| Compound | Symmetry | System | observed | Method | Remark | Atomic volume [Å³ per atom] |
|---|---|---|---|---|---|---|
| FeIrPt6 | I4/mmm, No. 139 | (001) in-plane biaxial strain of +2% | - | PET-OMat-S (machine-learned potential) | - | 15.4 |
| Cd5Zn2S6Se | R3m | - | - | Stillinger-Weber (force field) | - | 23.7 |
| HfAuGa | P-62m, No. 189 | - | - | OFR2 | - | 17.7 |
| NiB (nickel monoboride) | Cmcm, No. 63 | - | volume 8.02 Å³/atom (diffraction) | PBEsol | - | 7.8 |
| Ga2BN3 | Imm2, No. 44 | at a pressure of 10 GPa | - | revTPSS | - | 9.0 |
| TaIr3Al2 | P4/mmm | at 20 GPa | - | PET-OMAD-S (machine-learned potential) | - | 13.2 |
| ordered Hf0.5Ti0.5Si0.5Ge0.5 | P21/m, No. 11 | - | - | r2SCAN | - | 16.4 |
| Pb5Se5S | C2/m, No. 12 | - | - | PBEsol | - | 28.4 |
| ordered In0.8Ga0.2As0.2Sb0.8 | Imm2, No. 44 | - | - | PBEsol | - | 32.1 |
| CeCuPO | R-3m, No. 166 | - | - | MACE-MPA-0 (machine-learned potential) | - | 16.4 |
| CaCoF5 | Immm | - | - | SevenNet-0 (machine-learned potential) | - | 14.7 |
| TiMnFePt | F-43m | +0.75% biaxial strain in the (001) plane | - | MACE-MPA-0 (machine-learned potential) | - | 14.3 |
| Cs2CaMgAg2S4 | C222, No. 21 | - | - | HSE06 | - | 30.2 |
| RuAl2 | I4/mmm, No. 139 | -2% uniaxial strain parallel to [110] | - | PET-OMAD-S+D3(BJ) (machine-learned potential) | - | 13.1 |
| HfMn2As2 | I4/mmm, No. 139 | - | - | r2SCAN | - | 14.7 |
| ordered Ir3In0.5Al0.5 | P4/mmm, No. 123 | - | - | HSE12s | - | 14.5 |
| MgGeAl2In2Se8 | Cm, No. 8 | - | - | MACE-MPA-0 (machine-learned potential) | - | 25.1 |
| CuMoO4 (copper(II) molybdate) | P4/nbm, No. 125 | - | CuMoO4 (P-1): volume 12.68 Å³/atom (diffraction) | PBEsol | - | 10.3 |
| K2SrCd2Te4 | C2/m, No. 12 | - | - | r2SCAN | - | 36.9 |
| RaCrS2 | P4/nmm, No. 129 | in the ferromagnetic phase | - | r2SCAN | - | 25.5 |
| C6H3F3 | C2/c, No. 15 | at a pressure of 1 GPa | C6H3F3 (C2/c) at ambient pressure: volume 11.65 Å³/atom (233 K, diffraction) | HSE06+D3 | - | 10.2 |
| K2Cu3Br5 | C2/m, No. 12 | - | - | SevenNet-l3i5+D3(BJ) (machine-learned potential) | - | 24.4 |
| IrPt2PdSi4 | Pm | +2% biaxial strain in the (010) plane | - | PBEsol | - | 14.8 |
| C22H14 (pentacene) | P-1, No. 2 | at a pressure of 0.5 GPa | C22H14 (P-1) at ambient pressure: volume 9.68 Å³/atom (293 K, diffraction) | r2SCAN+D3(BJ) | doubtful: the cell isn't fully relaxed | 8.7 |
| Cs2CrClBr5 | I4mm, No. 107 | - | - | vdW-DF-cx | - | 31.1 |
| Sc3Co2Zn | P4/mmm, No. 123 | in the ferromagnetic phase | - | r2SCAN | - | 16.6 |
| La4Pd3Rh | P-1 | P1 order with 25% unlike pairs | - | PBEsol | - | 24.1 |
| Pd3Al5 | Pmmm, No. 47 | - | - | PBEsol | - | 14.5 |
| TaGeW2Si2 | Amm2, No. 38 | - | - | r2SCAN | - | 15.0 |
| FeCoPt2 | P4/mmm, No. 123 | - | - | PET-OMat-S (machine-learned potential) | - | 13.7 |
| ordered Mg0.375Cd0.25Zn0.375O | Cm, No. 8 | - | - | r2SCAN | - | 12.9 |
| Sr2Sc2O5 | P4/mmm, No. 123 | -1% uniaxial strain parallel to [100] | - | PBEsol | - | 14.2 |